We ran r²SCANh on SrGaSnH (P3m1) and found that its volume is 22.0 Å³/atom. In the lab, it shows a volume of 22.59 Å³/atom (diffraction).